{"compound": "cubic vanadium monoxide", "method": "B3LYP", "Debye temperature [K]": 642, "lab value": "Debye temperature 614 K"}
{"compound": "platinum diselenide", "space_group": "P-3m1", "method": "PBE+D3", "lattice constant a [Å]": 3.772, "lattice constant c [Å]": 4.826, "lab value": "a = 3.73, c = 5.07 Å (CdI2 type, X-ray diffraction)"}
{"compound": "cubic cesium silver bismuth chloride", "system": "on the r2SCAN+rVV10 structure", "method": "G0W0 from r2SCAN", "theoretical least direct gap [eV]": 4.56}
{"compound": "scheelite-type BaMoO4", "space_group": "I41/a", "method": "PBE+U", "lattice constant a [Å]": 5.666, "lattice constant c [Å]": 12.909, "lab value": "a = 5.56, c = 12.76 Å (scheelite)"}
{"compound": "AgAuTe4", "space_group": "P2/c", "method": "MS2", "isotropic shear modulus [GPa]": 22.4, "isotropic Young's modulus [GPa]": 54.3, "isotropic Poisson's ratio": 0.214, "elastic constant C11 [GPa]": 61.4, "elastic constant C12 [GPa]": 22.9, "elastic constant C13 [GPa]": 18.3}
{"compound": "NaV2O4", "space_group": "C2/c", "method": "vdW-DF3-opt2", "remark": "in its own antiferromagnetic order", "magnetic moment [μB/atom]": 0.00}
{"compound": "coloradoite (mercury telluride)", "method": "PBE+D3", "formation energy [eV/atom]": -0.09, "lab value": "formation enthalpy -33.9 kJ/mol (298 K)"}
{"compound": "monoclinic neodymium dititanate", "space_group": "P21", "method": "r²SCAN", "volume [Å³/atom]": 12.4, "lab value": "volume 12.25 Å³/atom (diffraction)"}
{"compound": "rhodium metal", "method": "rev-vdW-DF2", "lattice constant a [Å]": 3.809, "lab value": "a = 3.8 Å (cubic close packed, electrolytically deposited)"}
{"compound": "columbite cobalt niobate", "method": "revPBE+D3", "remark": "D3 may have made this false", "magnetic moment [μB/atom]": 0.33}
{"compound": "Re3B", "space_group": "Cmcm", "method": "HSEsol", "formation energy [eV/atom]": -0.27}
{"compound": "CoF2", "space_group": "P42/mnm", "method": "vdW-DF-cx", "formation energy [eV/atom]": -1.69, "lab value": "formation enthalpy -692 kJ/mol (single crystal, 298 K)"}
{"compound": "Y3Sc2Al3O12 garnet", "method": "rVV10", "formation energy [eV/atom]": -3.63}
{"compound": "otavite (cadmium carbonate)", "method": "revPBE+D3", "elastic constant C33 [GPa]": 93.0, "elastic constant C44 [GPa]": 33.8, "elastic constant C66 [GPa]": 42.8}
{"compound": "chalcopyrite ZnSiP2", "space_group": "I-42d", "method": "HSE06+D3", "bulk modulus [GPa]": 101, "lab value": "bulk modulus 97.5 GPa (powder)"}
{"compound": "Na3Sn2ClF6", "space_group": "R-3c", "system": "on the r2SCAN structure", "method": "HSE06 with spin-orbit coupling", "theoretical least direct gap [eV]": 4.45}
{"compound": "monoclinic strontium chromate", "method": "HSE", "theoretical band gap [eV]": 4.43, "lab value": "optical gap 2.45 eV (taken as an indirect gap, at an unstated temperature, by optical absorption, on a single crystal)"}
{"compound": "hexagonal pentatitanium trisilicide", "method": "vdW-DF2", "elastic constant C33 [GPa]": 236, "elastic constant C44 [GPa]": 76.4, "elastic constant C66 [GPa]": 72.6, "lab value": "C33 268 GPa (hexagonal Ti5Si3, 298 K), C44 93 GPa (hexagonal Ti5Si3, 298 K), C66 89.3 GPa (single crystal, rectangular parallelepiped resonance)"}
{"compound": "spinel mercury chromium sulfide", "method": "optB88-vdW", "volume [Å³/atom]": 19.7}
{"compound": "3C-silicon carbide", "method": "r²SCAN", "lattice constant a [Å]": 4.355, "lab value": "a = 4.36 Å (3C, 300 K)"}
{"compound": "CsNbB2O6", "space_group": "Pmn21", "method": "RPBE", "formation energy [eV/atom]": -2.40}
{"compound": "orthorhombic dicobalt silicide", "method": "OFR2", "volume [Å³/atom]": 10.3, "lab value": "volume 10.89 Å³/atom (diffraction)"}
{"compound": "α-cobalt iodide", "space_group": "P-3m1", "method": "r2SCAN+rVV10", "theoretical band gap [eV]": 1.07}
{"compound": "FeV2O4", "space_group": "Fd-3m", "method": "rev-vdW-DF2", "magnetic moment [μB/atom]": 0.00, "lab value": "saturation moment per atom 0.151 μB (spinel)"}